AgAlO2 [P63/mmc] | HISS | calculated band gap 3.66 eV [measured: AgAlO2 (β, cristobalite type): band gap = 2.83 eV]
Pb2SeTe [C2/m], neutral Se vacancy (site 2 of 2), 36-atom cell | HSE06 | calculated largest gap near E_F 0.262 eV | calculated gap between the highest occupied and lowest unoccupied levels 0.213 eV [measured: undoped PbSe0.5Te0.5 (alloy, Fm-3m): band gap = 0.3 eV (300 K, optical gap)]
Ta2NbVN4(11-20) [P-6m2, #187], 7.2 Å film | HSE06 (remark: doubtful) | largest single-site spin moment (m_max) 1.740 μ_B
Hf4GeC2Bi [P-6m2, #187] | r2SCAN+SOC (remark: doubtful: it includes the strain energy of another functional's geometry) | E_form -0.78 eV per atom
Hf3Co6B3SiGe2 [Fmm2, #42] | r2SCAN | electronic density of states near the Fermi level (within about 0.4 eV) 0.442 states/eV per atom | mixing enthalpy with respect to I4mm HfCo2BSi and I4mm HfCo2BGe 3.109 meV/atom
NaLiZnO2 [C2/m], Co substituting for Li, 1 in 6 | revM06 (remark: doubtful) | calculated largest gap near E_F 2.041 eV
CaNi2SiAs [I4mm, #107], neutral As-on-Ni antisite defect, 25-atom cell | PBEsol | electronic density of states near the Fermi level (within about 0.4 eV) 0.500 states/eV per atom
Mo4S7Te [Cm, #8], neutral Te self-interstitial, 24-atom cell, from the pure elements | HSE06+D3(BJ) (remark: doubtful: it includes the strain energy of another functional's geometry) | defect formation enthalpy ΔH_f 2.10 eV
Hf3TiO8 [P-43m, #215], substitutional F on the O site (3-fold site), 1 in 16 | SevenNet-0 (machine-learned potential) | substitution energy 0.66 eV
BeGeN2, thin film exposing the (110) face, about 7 Å thick (on the ordered crystal's own axes), with Mg for the outermost Be | mTASK | E_vac − E_VBM 4.09 eV
BaSr2ZnF8 [P2/m], neutral F vacancy (3-fold site), 36-atom cell | AM05 | calculated largest gap near E_F 3.831 eV | calculated gap between the highest occupied and lowest unoccupied levels 0.558 eV
YTaN2 [R-3m, #166], substitutional La on the Y site, 1 in 7 | r2SCAN | substitution energy 1.20 eV
BaSr2In3, (101) film, about 8 Å thick ({310} on the underlying cubic axes), with Tl for the outermost In | PBEsol | electronic density of states near the Fermi level (within about 0.2 eV) 0.697 states/eV per atom
FeP4(110) [C2221, #20], 8.9 Å film | r2SCAN+rVV10 | CBM depth below vacuum 4.68 eV
CaPd2Sn [Pna21], (100) surface, 3.7 Å film | HSE06 | electronic density of states near the Fermi level (within about 0.2 eV) 0.448 states/eV per atom
SrScPt2Ga2(10-10) [P-3m1, #164], 11.4 Å film | r2SCAN | vacuum work function 4.14 eV
Ti4TaNbP2 [Amm2, #38] | rev-vdW-DF2 (remark: doubtful: it includes the strain energy of another functional's geometry) | mixing enthalpy with respect to Cmcm Ti2TaP and Cmcm Ti2NbP 0.018 meV/atom
Fe5Si3 [P63/mcm, #193], substitutional vanadium on the Fe site (8-fold site), 1 in 20 | HSE06 | electronic density of states near the Fermi level (within about 0.4 eV) 0.240 states/eV per atom | spin polarisation in the vicinity of the Fermi level -23.38 % | total spin magnetic moment of the cell 39.94 μ_B | largest single-site spin moment (m_max) 2.603 μ_B
CuAlSe2 [P42/m, #84] | HSE12 | calculated band gap 3.97 eV [measured: CuAlSe2 (I-42d): band gap = 2.5 eV (optical absorption and thermoreflectance)]
Ag3Cu2(110) [I4/mmm, #139], 5.9 Å film | MEAM (force field) | surface formation energy 1.04 J m⁻²
CoCu3Al5 [C2] | PBEsol | electronic density of states near the Fermi level (within about 0.4 eV) 0.566 states/eV per atom | spin polarisation in the vicinity of the Fermi level -27.48 % | largest single-site spin moment (m_max) 0.814 μ_B
Sr2Ag6Sn, thin film exposing the (10-10) face, about 10 Å thick (on the ordered crystal's own axes), with Au for the outermost Ag | vdW-DF-cx | vacuum work function 2.68 eV
MgCu2SnSe4 [I-4], Pb substituting for Sn, 1 in 4 | HSE06 | calculated gap between the highest occupied and lowest unoccupied levels 0.708 eV
Ti3Ir2Zn3 [P-62m], (10-10) surface, 12.0 Å film | r2SCAN | surface formation energy 2.32 J m⁻²
PdNi4Cu4 [I4/mmm, #139] | PBEsol+DMFT | maximum PM-phase persistent d-shell moment 0.330 μ_B | largest instantaneous d-electron local moment 1.012 μ_B | effective mass enhancement 2.220
Pd8AgZn2(010) [Immm, #71], 10.3 Å film | LDA (remark: doubtful: it includes the strain energy of another functional's geometry) | surface formation energy 1.90 J m⁻²
Zr5CN4 [Immm], (010) surface, 6.9 Å film | r2SCAN+D3(BJ)-ATM (remark: doubtful) | electronic density of states near the Fermi level (within about 0.2 eV) 0.234 states/eV per atom
BaCo2S3 [Cmcm], Br substituting for S (4-fold site), 1 in 12 | r2SCAN | a-axis lattice constant 8.547 Å | b-axis length 11.16 Å | c-axis lattice parameter 5.472 Å | average distance from the impurity site to the 4 nearest atoms 2.603 Å | ΔV_atom/V_atom 3.296 %
SnGeO4 [Pmmm], (100) surface, 7.6 Å film | HSE06 | calculated smallest direct gap 2.102 eV
MgYRh [Pnma, #62] | PBEsol | bulk modulus K 88 GPa
La8Ge5As [I-4, #82], neutral As-on-Ge antisite defect (site 1 of 2), 28-atom cell | r2SCAN+SOC | electronic density of states near the Fermi level (within about 0.4 eV) 0.677 states/eV per atom
L12 Pt3In [Pm-3m, #221], substitutional Ni on the Pt site, 1 in 24 | PBEsol | substitution energy 0.36 eV